Sr3HfMn2O9 (P4/mmm); DFT-PBE (remark: not the ground state); heat of formation -2.60 eV/atom
HfZrI4Cl4 (P2); PBE+D3(BJ); heat of formation -1.58 eV/atom
Al₄Se₃S (#156); GW (G₀W₀@PBE); calculated band gap Eg 2.11 eV
cubic SZO; DFT-r2SCAN; average electron effective mass 0.51 m0
HgTe (P3221), +2.25% biaxial strain in the (0001) plane, other dimensions held; DFT-r2SCAN; lowest optical phonon frequency at Γ (imaginary shown as negative) 22.23 cm⁻¹
FeCo (#129); WC; density of electronic states g(E) within roughly 0.2 eV on either side of the Fermi level 0.824 states/eV per atom; Fermi velocity averaged over the Fermi surface 3.639 10⁵ m/s; spin polarization ratio near the Fermi energy -17.32 %; highest spin moment of any atom 2.368 Bohr magnetons [observed: Fe0.5Co0.5 (alloy): ordered moment 2.9 μB (for Fe, neutron diffraction)]
AlCuPt (#156); PET-OMat-S (machine-learned potential); lowest optical phonon frequency at Γ (imaginary shown as negative) 87.02 cm⁻¹
Al₂YLaO₆ (#123), 2.5 GPa; DFT-PBE; average volume per atom 10.6 A^3/atom
Co3NiB2 (Fmm2), -0.75% uniaxial strain along [010]; vdW-DF-cx; total magnetic moment per atom 0.39 μ_B/atom
BiAgBa (#194); optB88-vdW; lowest optical phonon frequency at Γ (imaginary shown as negative) 15.16 cm⁻¹
Sn₂ZrBa₃O₉ (#164); SevenNet-l3i5 (machine-learned potential); average volume per atom 14.9 A^3/atom
yttrium orthoaluminate (#62), uniaxially strained by +2% along [001]; DFT-PBEsol; orientationally averaged effective hole mass (harmonic average) 0.977 m0; strain energy 3.500 meV/atom; axial stress under uniaxial loading (tensile positive) 5.784 GPa
Ba2CaWS6 (I4/m); GW (G₀W₀@PBEsol); calculated minimum direct band gap 0.986 eV
skutterudite Ru₄EuP₁₂; MACE-MPA-0 (machine-learned potential); lowest optical phonon frequency at Γ (imaginary shown as negative) 57.91 cm⁻¹
CuNi₂Ir (#139); optB88-vdW; density of electronic states g(E) within roughly 0.4 eV on either side of the Fermi level 1.353 states/eV per atom; spin polarization ratio near the Fermi energy -8.76 %; highest spin moment of any atom 0.407 Bohr magnetons
Mo₂WNbS₈ (#44), -0.5% equibiaxial strain in (010); GFN1-xTB (tight binding) (remark: doubtful: it relaxed to a cell whose proportions differ from the given one's by over 8%); density of electronic states g(E) within roughly 0.4 eV on either side of the Fermi level 0.289 states/eV per atom; strain energy 0.366 meV/atom; average in-plane stress (σxx + σyy)/2 (tensile > 0) -0.913 GPa
ScBiO3 (Cc), -3.6% biaxial strain in the (100) plane, other dimensions held; DFT-PBEsol; mean nearest-neighbour distance 2.076 Å; minimum first-shell coordination distance d_min of O 2.033 Å; maximum distance from O to its first-shell neighbors 2.361 Å
GdLiS₂O₈ (#118); PBE+U; average volume per atom 14.8 A^3/atom
H₃TeCCl₃ (#14), uniaxially strained by -2% along [010]; rev-vdW-DF2; average volume per atom 18.4 A^3/atom [observed: unstrained H3TeCCl3 (P21/c): volume 18.84 Å³/atom (diffraction)]
Cu₂SSe (#156), biaxially strained by +2% in the (0001) plane, cell otherwise fixed; DFT-PBE; calculated band gap Eg 0.00 eV
B₂NP (#166); DFT (LDA); density of electronic states g(E) within roughly 0.2 eV on either side of the Fermi level 0.251 states/eV per atom; Fermi velocity averaged over the Fermi surface 9.883 10⁵ m/s
schreibersite (triiron phosphide); DFT-PBE; density of electronic states g(E) within roughly 0.4 eV on either side of the Fermi level 0.914 states/eV per atom; spin polarization ratio near the Fermi energy -32.59 %; highest spin moment of any atom 2.211 Bohr magnetons [observed: ordered moment 1.84 μB (Fe3P type, for Fe, Fe(II) site, neutron diffraction)]
Zr2NiZnAl2 (C2/m), -1% biaxial strain in the (001) plane; PET-OMAD-S (machine-learned potential); strain energy 2.266 meV/atom; average in-plane stress (σxx + σyy)/2 (tensile > 0) -2.167 GPa
NbLi (Pm-3m); SCAN; average volume per atom 15.2 A^3/atom
hafnium mononitride (#194), uniaxially strained by +2.4% along [0001], zero transverse strain; DFT-PBEsol (remark: doubtful); Fermi velocity averaged over the Fermi surface 5.082 10⁵ m/s
SnHfSr₂O₆ (#87); PBEsol0; calculated minimum direct band gap 6.210 eV
SnPbK₂I₆ (#123); DFT-PBE; average electron effective mass 0.14 m0
PdZrGe₂ (#26); DFT-PBEsol; D_calc 8.230 g cm⁻³; mean nearest-neighbour distance 2.598 Å; a-axis lattice constant 3.090 Å; unit-cell edge length b 7.032 Å; length of lattice vector c 6.369 Å; Pd-site bond length averaged over the 6 nearest neighbours 2.594 Å
Ba4GaTaO8 (C2/m); RPBE; orientationally averaged effective hole mass (harmonic average) 3.448 m0
SnBa₂Te₄ (#139), lattice fixed to that of Ba₂TiTe₄; DFT-PBEsol; mean nearest-neighbour distance 2.906 Å; Sn-site bond length averaged over the 6 nearest neighbours 2.747 Å
Zr3TiN4 (Pm-3m); AM05; heat of formation -1.81 eV/atom
Li4NbO4 (I4/m), +2% biaxial strain in the (001) plane; DFT-PBEsol; calculated band gap Eg 0.00 eV